Ca2Si in Fm-3m / r2SCAN / mean atomic volume 30.6 Å3/atom
tetragonal Al4NiCo2 in I4/mmm / r2SCAN / mean atomic volume 13.0 Å3/atom
monoclinic Tc3La2O9 in C2/c / HSE06 / mean atomic volume 12.9 Å3/atom
tetragonal Pu3La2 in I4/mmm / r2SCAN+rVV10 / mean atomic volume 27.6 Å3/atom
BiAlSe2F4 in P1 / r2SCAN+rVV10 / mean atomic volume 18.5 Å3/atom
rhombohedral Mn3Mg2O8 in R-3m / HSE06 / mean atomic volume 10.8 Å3/atom
Hf2Ag3B3 in Cmcm / r2SCAN / mean atomic volume 13.4 Å3/atom
monoclinic Sc2Zn2O5 in C2/c / r2SCAN / mean atomic volume 12.2 Å3/atom
hexagonal PbTi4SiC2 in P-6m2 / r2SCAN / mean atomic volume 14.2 Å3/atom
orthorhombic CoZn2F6 in Cmmm / r2SCAN+U / mean atomic volume 11.6 Å3/atom
orthorhombic Ga3Ni6GeAs2 in Pmn21 / r2SCAN / mean atomic volume 13.3 Å3/atom
hexagonal Al3CoPa2 in P63/mmc / r2SCAN / mean atomic volume 18.2 Å3/atom
monoclinic trititanium pentoxide (Ti3O5) in P21/c / r2SCAN+U / mean atomic volume 10.9 Å3/atom [measured: Ti3O5 (Cmcm): volume = 10.77 Å³/atom (diffraction)]
monoclinic PS3 in C2 / r2SCAN+rVV10 / mean atomic volume 24.1 Å3/atom
orthorhombic AuSr3PO2 in Pmm2 / r2SCAN / mean atomic volume 21.8 Å3/atom
tetragonal Al2B in I4/m / r2SCAN / mean atomic volume 11.9 Å3/atom